formula, space group, theory, result, experiment
Ba3Ti2O7, Fmm2, PBEsol, conduction-band effective mass 0.84 m_e, -
CoCrO3, R3c, PBE+U, enthalpy of formation -1.80 eV atom⁻¹, -
ordered HfSe0.75S1.25, Cm, PBE0@PBE, calculated min. direct gap 2.262 eV, -
Ga2AlN3, P3m1, GW (G0W0 from PBE), calculated energy gap 3.82 eV, "Ga2AlN3 (alloy, P63mc): band gap 4.09 eV (film, photoluminescence peak)"